* ordered InSe₀.₅S₀.₅ (space group Pmn2₁, #31), (100)-oriented surface, 4.1 Å thick layer: SCAN valence band maximum below the vacuum level 5.82 eV
* CuPt-ordered Ga2PAs (space group R3m), (11-20) surface, 5.9 Å film: LDA valence band maximum below the vacuum level 5.27 eV
* Mg₂AsI (space group R3m, #160), (112̄0)-oriented surface, 6.6 Å thick layer: PBE (remark: doubtful: the cell's symmetry or starting geometry may have kept it from a lower structure) valence band maximum below the vacuum level 4.91 eV
* ordered WS₁.₅Se₀.₅ (space group Cm, #8), ultrathin sheet, 1 layer thick: HSE06@PBE valence band maximum below the vacuum level 5.72 eV
* InCl (space group Cmcm, #63), (100)-oriented surface, 8.6 Å thick layer: LDA valence band maximum below the vacuum level 5.49 eV
* CsSrCl₃ (space group Cmcm, #63), (110)-oriented surface, 4.1 Å thick layer: PBE+D3 valence band maximum below the vacuum level 6.16 eV
* beta-Si3N4 (space group P63/m), (0001) surface, 4.4 Å film: vdW-DF valence band maximum below the vacuum level 5.89 eV
* PbCdTe2 (space group R-3m), (11-20) surface, 6.6 Å film: PBE valence band maximum below the vacuum level 4.54 eV
* LuF₃ (space group P3̄m1, #164), (112̄0)-oriented surface, 7.7 Å thick layer: r2SCAN valence band maximum below the vacuum level 8.51 eV
* Al2CS (space group P3m1), (11-20) surface, 6.9 Å film: LDA valence band maximum below the vacuum level 5.13 eV
* wurtzite CdS (space group P63mc), (11-20) surface, 8.3 Å film: PBEsol valence band maximum below the vacuum level 6.13 eV; vs measured: CdS (P63mc): ionisation energy 7.21 eV
* beta-HgS (space group F4̄3m, #216), (110)-oriented surface, 12.5 Å thick layer: PBEsol+D3(BJ) valence band maximum below the vacuum level 5.64 eV; vs measured: HgS (phase not stated): ionisation energy 5.9 eV (photoelectric threshold)
* ordered Mg₀.₇₅Zn₀.₂₅S (space group P6̄m2, #187), (112̄0)-oriented surface, 6.3 Å thick layer: PBEsol valence band maximum below the vacuum level 5.68 eV
* MgCd2SeTe2 (space group P3m1), (11-20) surface, 6.7 Å film: PBEsol valence band maximum below the vacuum level 5.47 eV
* α-quartz SiO₂, (0001)-oriented surface, 9.1 Å thick layer: r2SCAN valence band maximum below the vacuum level 8.74 eV; vs measured: SiO2 (amorphous): ionisation energy 9.4 eV
* ordered W₀.₅Mo₀.₅S₂, ultrathin sheet: PBE valence band maximum below the vacuum level 5.81 eV
* GaAlPSb (space group R3m, #160), (112̄0)-oriented surface, 4.1 Å thick layer: PBE0@PBE valence band maximum below the vacuum level 6.07 eV
* ordered InAs₀.₈Sb₀.₂ (space group I4̄m2, #119), (100)-oriented surface, 6.6 Å thick layer: LDA valence band maximum below the vacuum level 4.84 eV
* chalcopyrite CdGeAs₂, (110)-oriented surface, 8.4 Å thick layer: LDA valence band maximum below the vacuum level 5.16 eV
* LiGaO2 (space group P41212), (001) surface, 6.4 Å film: LDA valence band maximum below the vacuum level 6.69 eV
* PNbS₄ (space group I4̄, #82), (100)-oriented surface, 11.3 Å thick layer: HSE06 (remark: doubtful: the cells may differ in a second way, such as a distortion that only some of them made, so their differences needn't come from the stated change) valence band maximum below the vacuum level 6.81 eV
* Cs₂S₃ (space group Cmc2₁, #36), (100)-oriented surface, 15.1 Å thick layer: PBEsol valence band maximum below the vacuum level 4.28 eV
* ordered In₀.₅Ga₀.₅S (space group P3̄m1, #164), ultrathin sheet, 4 layers thick: PBE+D3 valence band maximum below the vacuum level 5.80 eV
* In₂Ga₂AlP₅ (space group R3m, #160), (112̄0)-oriented surface, 8.0 Å thick layer: LDA valence band maximum below the vacuum level 5.58 eV
* TlBiSeTe (space group R3m, #160), (112̄0)-oriented surface, 6.6 Å thick layer: PBEsol valence band maximum below the vacuum level 4.42 eV
* PtS₂ (space group P3̄m1, #164), ultrathin sheet, 5 layers thick: HSEsol valence band maximum below the vacuum level 5.73 eV
* tetragonal SrTiO₃ (space group I4/mcm, #140), (100)-oriented surface, 8.2 Å thick layer: PBEsol valence band maximum below the vacuum level 6.21 eV; vs measured: SrTiO3 (cubic perovskite, Pm-3m): ionisation energy 7.5 eV ((001) face, photoelectron spectroscopy)
* GeP (space group C2/m, #12), ultrathin sheet, 1 layer thick: PBE+D3(BJ) valence band maximum below the vacuum level 5.61 eV
* Mg₂SnZn₃S₃Se₃ (space group P31m, #157), (101̄0)-oriented surface, 12.1 Å thick layer: r²SCAN+D3(BJ)-ATM valence band maximum below the vacuum level 5.18 eV
* BP (space group P63/mmc), sheet, 5 layers: HSEsol valence band maximum below the vacuum level 5.49 eV
* Ge2SSe (space group Pmc21), sheet, 2 layers: SCAN (remark: doubtful) valence band maximum below the vacuum level 4.78 eV; vs measured: Ge2SSe (alloy, Pnma): ionisation energy 5.6 eV (XPS)
* CdMnTe2 (space group P-3m1), (11-20) surface, 4.1 Å film: revPBE valence band maximum below the vacuum level 5.04 eV